Simulation summary

At the r2SCAN level, a neutral Zr monovacancy in trigonal Zr3Co2PdAl3 (P31m, trigonal) (27-atom cell) shows an average outward displacement of the defect's nearest neighbors of -0.072 Å and a largest host-atom relaxation distance of 0.662 Å. At the HSE06 level, the (101) surface of MnRh2Al3 (P4/mmm) (11.2 Å film) shows a mean density of states in a window of roughly ±0.2 eV centred on EF of 0.256 states/eV per atom, a spin polarization P close to the Fermi level of 11.39 % and a max. atomic spin moment ms of 3.780 μ_B. At the rVV10 level, As2Sb2Te3 (C2/m) shows a mean density of states in a window of roughly ±0.4 eV centred on EF of 0.201 states/eV per atom. According to MGGAC, orthorhombic Ga3Al2B3P8 (P222, orthorhombic) has a harmonic mean of the directional hole effective masses of 0.322 m₀. At the r2SCAN+rVV10 level, a substitutional Pd impurity at the W site in tetragonal tungsten(VI) oxide (P-42_1m, tetragonal) (1 in 8) shows a net spin magnetic moment per cell of 2 μ_B and a max. atomic spin moment ms of 0.779 μ_B. At the HISS level, a substitutional Se impurity at the S site in tetragonal AuAg2S2 (I4/mmm, tetragonal) (1 in 10) shows a mean density of states in a window of roughly ±0.4 eV centred on EF of 0.184 states/eV per atom. According to r2SCAN, the hexagonal Ca3InN3 (0001) surface (P6_3/m, hexagonal) (12.5 Å film) has a surface energy γ of 0.63 J/m². At the PBEsol level, tetragonal FePd9Sn2 (P4/mmm, tetragonal) shows a lattice parameter a of 3.937 Å and a lattice constant c of 11.72 Å. At the optB88-vdW level, the tetragonal CaPt2AlSi (1 0 0) surface (P4/nmm, tetragonal) (16.5 Å film) shows a WF of 3.97 eV. At the r2SCAN level, Au2CuSn3 (Cmcm) shows a mean density of states in a window of roughly ±0.4 eV centred on EF of 0.354 states/eV per atom. At the r2SCAN level, the tetragonal Mg2LaZn2 (1 0 0) surface (I4/mmm, tetragonal) (6.5 Å film) shows a mean density of states in a window of roughly ±0.2 eV centred on EF of 0.761 states/eV per atom. At the PBEsol level, the perovskite barium hafnium sulfide (0 0 1) surface (13.8 Å film) shows a mean nearest-neighbour distance of 2.566 Å, a vertical distance between the film's topmost and bottommost nuclei of 13.11 Å and a minimum interatomic distance of 2.341 Å. At the r2SCAN+D3(BJ) level, a substitutional Bi impurity at the Ru site in tetragonal BaSrRu2O6 (I-42m, tetragonal) (1 in 6) shows a mean density of states in a window of roughly ±0.4 eV centred on EF of 0.252 states/eV per atom, a spin polarization P close to the Fermi level of -64.42 %, a net spin magnetic moment per cell of 11.04 μ_B and a max. atomic spin moment ms of 1.617 μ_B. Experimentally, MgZnO2 (alloy, P63mc) has a band gap of 4.5 eV (film). At the r2SCAN level, the tetragonal MgZnO2 (0 0 1) surface (I4_1/amd, tetragonal) (4.3 Å film) shows a theoretical minimum vertical band gap of 3.267 eV. According to r2SCAN, tetragonal Mg4ScRh5 (P4/mmm, tetragonal) has a lattice parameter a of 3.126 Å, a lattice constant c of 15.47 Å, a ρ of 7.216 g cm⁻³, a mean nearest-neighbour distance of 2.686 Å and a minimum interatomic distance of 2.663 Å. According to B3LYP, Zn7S2Se5 (Cm) has a theoretical largest Eg near the Fermi energy of 2.789 eV and a theoretical HOMO-LUMO gap of 2.789 eV.